Simulation summary

formula  symmetry  experimental value  functional  result
RhOF  Pnma, No. 62  -  HSE  calculated E_gap 2.69 eV
Cu₂SnTaTe₅  P4̄, No. 81  -  r2SCAN+rVV10  ρ 6.70 g/cc; E_hull (compound itself excluded from the hull) 71 meV/atom; cohesive energy of the solid 3.84 eV/atom; density of states at the Fermi energy 0.42 per eV per atom
La3CuS5  P63cm  -  HSE  calculated E_gap 2.52 eV
ZrNbO₃N  P2₁, No. 4  -  HSE  calculated E_gap 3.70 eV
MgHfVN₃  C2/m, No. 12  -  r²SCAN  max. atomic moment 1.28 μ_B; magnetization 0.00 T; spin polarization ratio at the Fermi energy (absolute value) 0.00 %
Pd₄S  P4̄2₁c, No. 114  -  r2SCAN+DMFT at 600 K with a fixed double counting  relative DMFT spectral weight of the magnetic ions at the poorer gap edge (taken as 0 for no gap or a gap set by a wide band) 0.00 %
Co3Ni3Cu  P2/m  -  r²SCAN  formation enthalpy 0.00 eV/atom
MnGeO4  I41md  -  r2SCAN+U  max. atomic moment 2.58 μ_B; magnetization 0.00 T; energy gain of the FM state over the most stable alternative spin configuration -14 meV per magnetic atom
Cs₂SiAs₂  Ibam, No. 72  -  r²SCAN  ρ 4.08 g/cc; E_hull (compound itself excluded from the hull) -99 meV/atom; cohesive energy of the solid 2.96 eV/atom
RbMnP  P4/nmm  ordered moment = 3.87 μB (powder, for Mn, 12.5 K, neutron diffraction)  r2SCAN+rVV10  max. atomic moment 3.91 μ_B; magnetization 0.00 T; energy gain of the FM state over the most stable alternative spin configuration -440 meV per magnetic atom
Zr₉C  C2/m, No. 12  -  r²SCAN  formation enthalpy -0.19 eV/atom
MgWAg2  Fm-3m  -  r²SCAN  formation enthalpy 0.72 eV/atom